Ba2LuAuO6 (Fm-3m) by DFT (r2SCAN) -> volume 14.4 Å³ per atom
BeCd2ZnS4 (R3m) by PET-MAD-S 1.6 (machine-learned potential) -> volume 21.0 Å³ per atom
Zn2SeTe (P3m1) by DFT (r2SCAN) -> volume 25.6 Å³ per atom
Ce2O2Te (P-3m1) by DFT (r2SCAN) -> volume 21.7 Å³ per atom; vs experiment: Ce2O2Te (I4/mmm): volume 21.57 Å³/atom (diffraction)
sphalerite-type CdTe, -1% biaxial strain in the (111) plane by Stillinger-Weber (force field) -> volume 33.5 Å³ per atom; vs experiment: unstrained CdTe (F-43m): volume 34.01 Å³/atom (diffraction)
LiTiZnGa (Pmmm) by AM05 -> volume 14.8 Å³ per atom
V4Cr2N3 (C2) by PET-OMat-S (machine-learned potential) -> volume 10.2 Å³ per atom
Ag2TeF6 (R-3) by r2SCAN+D3(BJ) -> volume 14.8 Å³ per atom
ZrPd3 (Pm-3m) by r2SCAN-L -> volume 16.3 Å³ per atom; vs experiment: ZrPd3 (P63/mmc): volume 15.74 Å³/atom (diffraction)
MgZnO2 (P-6m2), at 8 GPa by DFT (PBEsol) -> volume 10.6 Å³ per atom
YbAgSb (F-43m) by DFT (PBEsol) -> volume 24.8 Å³ per atom; vs experiment: YbAgSb (Pnma): volume 24.57 Å³/atom (diffraction)
Rb3LuBrCl5 (P1) by HISS -> volume 35.6 Å³ per atom
TiAl3-type TaPd3, +1.2% uniaxial strain along [100] by EAM (force field) -> volume 15.7 Å³ per atom; vs experiment: unstrained TaPd3 (I4/mmm): volume 15.01 Å³/atom (diffraction)
zinc-blende InP (F-43m) by WC -> volume 25.4 Å³ per atom; vs experiment: volume 25.27 Å³/atom (diffraction)
SbFeO3 (Pm) by HSEsol (remark: not the ground state) -> volume 13.0 Å³ per atom
Mg5Li (P-62m) by DFT (LDA) -> volume 21.0 Å³ per atom